Simulation summary

Formula; Space group; System; Theory; Result; experiment
PdPtGeSi; Pm; -1.2% uniaxial strain along [001]; DFT-PBE; "electronic DOS in a window of about ±0.4 eV centered on the Fermi energy 0.273 states/eV per atom; energy relative to the unstrained structure 1.104 meV/atom; uniaxial normal stress (compression negative) -1.882 GPa"; -
monoclinic Li2 Nb1 O6 Ta1; Cm; -; SCAN; theoretical E_gap 3.23 eV; -
4H-elemental silicon; -; +1% (112̄0) biaxial strain; DFT-PBEsol; "a 3.862 Å; c lattice constant 12.73 Å; crystallographic density Dx 2.286 g/cm^3; avg. NN distance rNN 2.359 Å; minimum first-shell coordination distance d_min of Si 2.359 Å; distance from silicon to the furthest atom in its first coordination sphere 2.390 Å"; "unstrained Si (4-layer polytype, P63/mmc): a = 3.837, c = 12.586 Å (synchrotron X-ray diffraction); unstrained Si (diamond, Fd-3m): density 2.329 g/cm³ (300 K)"
cubic Nb1 Ru2 Ti1; Fm3̄m; -; DFT-PBEsol; volume 14.8 Å³/atom; -